DFT results

Compound & Symmetry & System & Method & Remark & Result & expt. \\
\hline
TiN (titanium mononitride) & - & under 3 GPa pressure & PBE & - & electronic density of states near the Fermi level (within about 0.2 eV) 0.402 states/eV per atom; mean carrier speed at the Fermi energy 7.308 10⁵ m/s; Drude ħω_p (rms average over x, y and z) 7.941 eV; direction-averaged resistivity scaling figure of merit (ρ$_{0λ}$) 5.922 10⁻¹⁶ Ω m² & TiN (Fm-3m) at ambient pressure: plasma energy = 7 eV \\
body-centered cubic vanadium & - & - & r2SCAN & - & electronic density of states near the Fermi level (within about 0.2 eV) 1.663 states/eV per atom; mean carrier speed at the Fermi energy 4.139 10⁵ m/s; Drude ħω_p (rms average over x, y and z) 8.192 eV; direction-averaged resistivity scaling figure of merit (ρ$_{0λ}$) 3.540 10⁻¹⁶ Ω m² & plasma energy = 5.29 eV (from infrared Drude fit, optical) \\
TaTi$_2$B$_6$ & R-3m & - & PBEsol & - & volume per atom 9 Å³ per atom & - \\
anatase-type zirconium oxide & I4$_1$/amd & - & PBEsol & - & bulk modulus 184 GPa & ZrO2 (phase not stated): bulk modulus = 212 GPa \\
Na4HI3 & Pm-3m & - & PBEsol & - & Debye characteristic temperature from elastic data 182.8 K & - \\
ordered AlAs$_{0.25}$Sb$_{0.75}$ & P-4m2 & - & PBEsol & - & directional harmonic mean hole mass ⟨1/m$_h$*⟩⁻¹ 0.181 m_e; shear modulus (VRH average) 30.64 GPa; Hill-averaged Young's modulus 78.07 GPa; elastic tensor component C$_{11}$ 104.7 GPa; elastic tensor component C$_{12}$ 25.27 GPa & - \\
ordered Cd$_{0.5}$Hg$_{0.5}$Se & P-4m2 & - & PBEsol & - & elastic tensor component C$_{44}$ 21.75 GPa; Voigt-Reuss-Hill Poisson ratio ν$_{VRH}$ 0.371; longitudinal wave velocity of the polycrystalline aggregate 3.230 km/s; polycrystalline shear wave velocity 1.462 km/s; Debye characteristic temperature from elastic data 160.4 K & - \\
ordered Ta$_{0.4}$Nb$_{0.6}$ & R-3m & - & r2SCAN & - & computed E$_{gap}$ 0.0 eV & - \\
AlBN$_2$ & P3m1 & +2.4% biaxial strain parallel to (10-10), zero out-of-plane strain & AM05 & - & strain-induced change in total energy 18.42 meV per atom; average in-plane stress (σ$_{xx}$ + σ$_{yy}$)/2 (tensile > 0) 14.08 GPa & - \\
wurtzite BeSe & P63mc & - & PBEsol & - & Debye characteristic temperature from elastic data 449.8 K & - \\
HfSiC2 & P3m1 & +3% uniaxial strain along [1-100] & PBE & doubtful & directional harmonic mean hole mass ⟨1/m$_h$*⟩⁻¹ 0.988 m_e & - \\
TaSiC2 & R3m & - & PET-OMat-S (machine-learned potential) & - & lowest ω$_{opt}$(Γ) (< 0 if imaginary) 143.6 cm⁻¹ & - \\
β-cristobalite silicon dioxide & I-42d & - & LDA & - & energy relative to the rutile phase 6.52 meV per atom & - \\
ordered Mg$_{0.5}$Hg$_{0.5}$Se & P3m1 & - & r2SCAN & - & volume per atom 28 Å³ per atom & - \\
ordered Hf$_{0.5}$Zr$_{0.5}$N & P4/mmm & - & LDA & - & volume per atom 11 Å³ per atom & - \\
rock-salt CaS & Fm-3m & at 3 GPa & PW91 & - & directional harmonic mean hole mass ⟨1/m$_h$*⟩⁻¹ 0.475 m_e & - \\
ZnO (zinc(II) oxide) & F-43m & - & PET-OMAD-S (machine-learned potential) & - & shear modulus (VRH average) 38.50 GPa; Hill-averaged Young's modulus 106.0 GPa; elastic tensor component C$_{11}$ 169.3 GPa; elastic tensor component C$_{12}$ 129.8 GPa; elastic tensor component C$_{44}$ 60.05 GPa; Voigt-Reuss-Hill Poisson ratio ν$_{VRH}$ 0.376 & ZnO (P63mc): Young's modulus = 123 GPa (298 K, isotropic average from single-crystal elastic constants), Poisson's ratio = 0.36 (polycrystal, 298 K); ZnO (zincite, P63mc): shear modulus = 46.8 GPa (298 K, isotropic average) \\
GaAl$_2$P$_2$As & I-4m2 & - & PBEsol & doubtful & electron effective mass 0.33 m_e & - \\
C (carbon) & Fd-3m & +0.8% uniaxial deformation along [001] & PBE0 & - & computed E$_{gap}$ 5.9 eV & unstrained C (diamond, Fd-3m): band gap = 5.4 eV (0 K) \\
rhombohedral potassium niobium oxide & - & - & PBE & - & volume per atom 13 Å³ per atom & KNbO3 (P4mm): volume = 12.98 Å³/atom (diffraction) \\
NaCl-type barium selenide & - & -1% uniaxial deformation along [111] & GW (G₀W₀@PBE) & - & computed lowest direct band-gap energy E$_{dir}$ 3.255 eV & unstrained BaSe (NaCl type, Fm-3m): smallest direct gap = 3.66 eV (single crystal, 2 K, direct gap at X point) \\
CuPt & P4/mmm & - & PBEsol & - & volumetric mass density 16.18 g/cm^3; average nearest-neighbor distance 2.625 Å; average distance d$_{avg}$ from Pt to the 12 nearest atoms 2.661 Å; average distance d$_{avg}$ from Cu to the 12 nearest atoms 2.661 Å & CuPt (hongshiite, R-3m): density = 15.75 g/cm³ \\
rutile ruthenium oxide & - & +1% strain along [110], no Poisson relaxation & PBEsol & - & electron-phonon resistivity at 300 K 42 μΩ-cm & unstrained RuO2 (P42/mnm): resistivity = 35 μΩ cm \\
CaBr$_2$ (calcium bromide) & Fm-3m & - & PBEsol & - & E$_{form}$ -2.1 eV per atom & CaBr2 (Pnnm): formation enthalpy = -682.8 kJ/mol \\